Simulation summary

Calculations on MgPd2Sn2 (space group Pmmn, no. 59) with r2SCAN yield an enthalpy of formation of -0.55 eV/atom.

Calculations on Sc2ZnN (space group Cmcm) with r2SCAN yield an enthalpy of formation of -1.24 eV/atom.

With PBEsol, we obtain for chalcopyrite silver gallium ditelluride an enthalpy of formation of -0.23 eV/atom. Measurements on AgGaTe2 (I-42d) find a formation enthalpy of -140.2 kJ/mol.

With r2SCAN+rVV10, we obtain for CuPN2 (space group I-42d, no. 122) an enthalpy of formation of -0.33 eV/atom.

With r2SCAN, we obtain for corundum-type Mg4Nb2O9 an enthalpy of formation of -3.02 eV/atom. In the lab, Mg4Nb2O9 (P-3c1) shows a formation enthalpy of -4424 kJ/mol (powder, DSC heat of reaction of MgO with Nb2O5).

Calculations on 4H-SiC (space group P63mc) with r2SCAN yield an enthalpy of formation of -0.30 eV/atom. When SiC (P63mc) is measured, the formation enthalpy is -66.6 kJ/mol, or -0.345 eV/atom (4H).

With r2SCAN+U, we obtain for MnTi3V2(PO4)6 (space group R3, no. 146) an enthalpy of formation of -2.69 eV/atom.

With r2SCAN+rVV10, we obtain for tetraphosphorus nonasulfide (space group P21/c, no. 14) an enthalpy of formation of -0.21 eV/atom. In experiments on it, the formation enthalpy is -292 kJ/mol (298 K).

With r2SCAN+rVV10, we obtain for Cr3SeI4Cl3 (space group P3m1, no. 156) an enthalpy of formation of -0.98 eV/atom.

With r2SCAN, we obtain for V5Co (space group Cmmm, no. 65) an enthalpy of formation of -0.08 eV/atom.

Calculations on Li2InO2F (space group Pmmn, no. 59) (no spin) with r2SCAN yield an enthalpy of formation of -2.33 eV/atom.

Calculations on Mn2FeGa3 (space group C2/m, no. 12) with r2SCAN yield an enthalpy of formation of -0.19 eV/atom.

With r2SCAN+rVV10, we obtain for SiSeS (space group Ima2, no. 46) an enthalpy of formation of -0.61 eV/atom.

With r2SCAN+rVV10, we obtain for In2SnBi2 (space group C2/m, no. 12) an enthalpy of formation of 0.06 eV/atom.

With r2SCAN, we obtain for BaRh2Ge2 (space group I4/mmm) an enthalpy of formation of -0.82 eV/atom.

With r2SCAN, we obtain for Li5AlCl8 (space group Cmmm, no. 65) an enthalpy of formation of -1.99 eV/atom.

Calculations on KNaS (space group Pnma, no. 62) with r2SCAN yield an enthalpy of formation of -1.30 eV/atom.

With r2SCAN, we obtain for Fe2CoAl (space group Immm, no. 71) an enthalpy of formation of -0.24 eV/atom.

Calculations on LaNb2Os2 (space group I4/mmm, no. 139) with PBEsol yield an enthalpy of formation of -0.14 eV/atom.

Calculations on Cd2MnTe3 (space group I-4m2, no. 119) with r2SCAN yield an enthalpy of formation of -0.57 eV/atom.

With r2SCAN, we obtain for Ca3Ag4Al5Si2 (space group Immm, no. 71) an enthalpy of formation of -0.21 eV/atom.

Calculations on yttrium orthoborate (space group R-3c, no. 167) with r2SCAN yield an enthalpy of formation of -3.35 eV/atom.

With r2SCAN+D4, we obtain for GST-124 (space group R3m, no. 160) an enthalpy of formation of -0.10 eV/atom. As measured, GeSb2Te4 (layered tetradymite-like, R-3m) has a formation enthalpy of -79.14 kJ/mol (298 K, silver-saturated, extrapolated from 455-505 K, EMF of galvanic cells).

Calculations on ScSn (space group Fm-3m, no. 225) with r2SCAN yield an enthalpy of formation of -0.40 eV/atom.

Calculations on In2Te2S (space group Imm2) with r2SCAN+rVV10 yield an enthalpy of formation of -0.49 eV/atom.

With r2SCAN+rVV10, we obtain for NbS3-I (space group P-1) an enthalpy of formation of -0.95 eV/atom.

Calculations on Ti3NiC (space group Cmcm, no. 63) with r2SCAN yield an enthalpy of formation of -0.60 eV/atom.

Calculations on Ca4ZnO5 (space group C2/m, no. 12) with r2SCAN yield an enthalpy of formation of -2.84 eV/atom.

Calculations on Na4TeO5 (space group P-1, no. 2) with r2SCAN yield an enthalpy of formation of -1.70 eV/atom.

Calculations on Sr2AuBi (space group Fm-3m) with r2SCAN yield an enthalpy of formation of -0.98 eV/atom.

With r2SCAN, we obtain for CeCr2Si2C (space group P4/mmm, no. 123) (no spin) an enthalpy of formation of -0.41 eV/atom.

Calculations on eta-Mo3Mn3C with r2SCAN yield an enthalpy of formation of -0.05 eV/atom.